| Compound | Symmetry | Case | Functional | Remark | Result | expt. |
|---|---|---|---|---|---|---|
| trigonal Ga1 In3 S2 Se2 | No. 156 | +1.5% isotropic strain within the (0001) plane | PBE+D3(BJ) | - | out-of-plane strain normal to (0001) -1.089 % | - |
| rhombohedral Br4 Cs6 O1 | No. 167 | - | PBE | - | theoretical Eg 1.88 eV | - |
| W3VS2Se6 | Pm | - | GFN1-xTB (tight binding) | - | theoretical Eg 0.00 eV | - |
| GeCo | Pm-3m | spins alternating (001) planes | r2SCAN | - | net magnetic moment μ 0.00 μ_B/atom | - |
| gamma-Si3N4 | Fd-3m | - | HSE06@PBE | - | theoretical Eg 4.66 eV | band gap = 4.85 eV (powder, soft X-ray emission and absorption) |
| boron nitride | - | free-standing 2D crystal | r2SCAN+rVV10 | - | E_vac − E_VBM 6.04 eV | - |
| tetragonal perovskite potassium niobium oxide | - | uniaxial strain ∥ [100]: +0.8% | r2SCAN+D3(BJ) | - | V/N 12.9 Å3/atom | unstrained KNbO3 (P4mm): volume = 12.98 Å³/atom (diffraction) |
| ε-indium monoselenide | - | -1.6% isotropic strain within the (0001) plane | LDA | without LO-TO splitting | highest phonon wavenumber at q = 0 (without LO–TO splitting) 237 cm^-1 | unstrained InSe (P-6m2): highest zone-centre phonon = 226 cm⁻¹ (Raman scattering) |